Calculated properties

ZrSi2N4 [Cc] by SevenNet-l3i5+D3(BJ) (machine-learned potential) => volume 11 Å³ per atom
α-aluminium arsenate by MACE-MPA-0 (machine-learned potential) => volume 15 Å³ per atom [observed: volume = 13.68 Å³/atom (diffraction)]
Pb5S3Te2 [R-3m] by GGA-PBEsol => volume 28 Å³ per atom
SnSiGe2 [I2_12_12_1] by GGA-PBEsol => volume 25 Å³ per atom
SnPbGe2 [P3m1] by PBE+D3 => volume 31 Å³ per atom
FeW3 [Fm-3m] by GGA-PBEsol => volume 15 Å³ per atom
cadmium selenate [Pmn2_1] by MACE-MPA-0 (machine-learned potential) => volume 14 Å³ per atom
silver aluminium telluride [P3m1] by GGA-PBEsol => volume 30 Å³ per atom [observed: AgAlTe2 (I-42d): volume = 29.31 Å³/atom (diffraction)]
CuSnO2 [P4mm] by PBE+D3(BJ) => volume 15 Å³ per atom
HfZrC2 [R-3m] by PET-OMat-S (machine-learned potential) => volume 13 Å³ per atom
Hf3ZrN4 [Imm2] by LDA => volume 11 Å³ per atom
Na5LiCl4Br2 [C2] by PET-MAD-S 1.6 (machine-learned potential) => volume 23 Å³ per atom
Cd4HgSTe4 [Imm2] by Stillinger-Weber (force field) => volume 32 Å³ per atom
Li2AgAu5 [C222] by MACE-MPA-0 (machine-learned potential) => volume 17 Å³ per atom
Be2SeS [P-4m2] by GGA-PBE => volume 16 Å³ per atom
Hf2Zr4CN5 [C2/m] by GGA-PBEsol => volume 12 Å³ per atom